DFT results

| Crystal | Space group | measured | Theory | Result |
|---|---|---|---|---|
| spinel ZnSc₂S₄ | - | band gap = 2.07 eV (powder, diffuse reflectance) | DFT-HSE06 | calculated direct band gap 1.57 eV |
| Ruddlesden-Popper Ba₂ZrO₄ | I4/mmm, No. 139 | - | DFT-HSE06 | calculated direct band gap 4.79 eV |
| chalcopyrite CuAlS₂ | I4̄2d, No. 122 | band gap = 3.49 eV (chalcopyrite), density = 3.47 g/cm³ (chalcopyrite) | HSE06+D3 | calculated direct band gap 3.14 eV; ρ 3.58 g/cc; energy relative to the most stable decomposition products -51 meV atom⁻¹ |
| K₂PdO₂ | Immm, No. 71 | - | DFT-HSE06 | calculated direct band gap 3.55 eV |
| wurtzite BAs | P6₃mc, No. 186 | BAs (F-43m): smallest direct gap = 4.12 eV (298 K, ellipsometry) | DFT-HSE06 | calculated direct band gap 2.98 eV |
| PbHfSnO₆ | P4₂nm, No. 102 | - | HSE06+D3 | calculated direct band gap 3.15 eV; ρ 8.80 g/cc; energy relative to the most stable decomposition products 43 meV atom⁻¹ |
| Zn₂GaSe₃Br | P1, No. 1 | - | DFT-HSE06 | calculated direct band gap 2.81 eV |
| K2CN2 | C2/m | - | DFT-r2SCAN | calculated direct band gap 3.87 eV |
| ZnRhF₅ | C2/c, No. 15 | - | DFT-r2SCAN | calculated direct band gap 1.64 eV |
| InAl₃N₄ | Pmn2₁, No. 31 | - | DFT-HSE06 | calculated direct band gap 3.93 eV |
| Sr₃MgZrO₆ | R3̄c, No. 167 | - | DFT-r2SCAN | calculated direct band gap 4.46 eV |
| Cd₃PCl₃ | P3̄m1, No. 164 | - | DFT-HSE06 | calculated direct band gap 3.06 eV |
| PbPtCl₆ | R3̄, No. 148 | - | DFT-HSE06 | calculated direct band gap 2.82 eV |
| Hg₃In₂Ga₄S₁₂ | I4̄, No. 82 | - | DFT-HSE06 | calculated direct band gap 2.46 eV |
| LaZn₃P₃ | P6₃/mmc, No. 194 | - | DFT-HSE06 | calculated direct band gap 1.75 eV |
| Zn3Be2Te4Se | C2 | - | DFT-HSE06 | calculated direct band gap 2.91 eV; ρ 5.36 g/cc; energy relative to the most stable decomposition products 48 meV atom⁻¹ |
| Pb3(AsO4)Br3 | R3m | - | HSE06+D3 | calculated direct band gap 4.65 eV; ρ 5.93 g/cc; energy relative to the most stable decomposition products 30 meV atom⁻¹ |
| WSiO₅ | P321, No. 150 | - | DFT-HSE06 | calculated direct band gap 3.69 eV |
| CaSeO₃ | R3̄, No. 148 | - | r2SCAN+rVV10 | calculated direct band gap 4.96 eV |
| Ca₃PCl₃ | Pm3̄m, No. 221 | - | DFT-HSE06 | calculated direct band gap 2.75 eV |
| PbSnGe₂S₄ | Pm, No. 6 | - | DFT-HSE06 | calculated direct band gap 1.72 eV |
| HgCdGeS₄ | I4̄, No. 82 | - | DFT-HSE06 | calculated direct band gap 2.33 eV |
| γ-CsPbI₃ | - | - | DFT-HSE06 | calculated direct band gap 2.32 eV |
| NbIO6 | R-3 | - | DFT-HSE06 | calculated direct band gap 3.65 eV |